DFT results

With DFT-PBEsol, we obtain for WCo3PtNi3 (P-4m2) (+1% uniaxial strain along [110]) an atomic volume of 12 Å³/atom. Calculations on theta-Al₂O₃ (uniaxial strain ∥ [010]: +0.5%) with PET-OMAD-S (machine-learned potential) yield an atomic volume of 9 Å³/atom. Experiment gives unstrained Al2O3 (C2/m) a volume of 9.37 Å³/atom (diffraction). With DFT-PBE, we obtain for Ge2C (P-3m1) an atomic volume of 16 Å³/atom. Calculations on lead calcium chloride (Pb₂CaCl₆) (I4/mmm) with DFT-PBE yield an atomic volume of 31 Å³/atom. With MACE-MPA-0 (machine-learned potential), we obtain for HfWO5 (I4mm) (at 4.5 GPa) an atomic volume of 19 Å³/atom. Calculations on Al₂SiO₅ (Pnnm) (uniaxial strain ∥ [001]: +3%) with DFT-PBEsol yield an atomic volume of 11 Å³/atom. In the lab, unstrained Al2SiO5 (Pnnm) shows a volume of 10.71 Å³/atom (295 K, diffraction). With PET-OMat-S (machine-learned potential), we obtain for lithium titanium vanadium oxide (LiTiV₂O₆) (Cm) ((100) biaxial strain, ε = -1.6%) an atomic volume of 11 Å³/atom. Calculations on thallium bismuth selenide (TlBiSe₂) (R-3m) ((0001) biaxial strain, ε = -1.2%) with PET-OMAD-S (machine-learned potential) yield an atomic volume of 28 Å³/atom.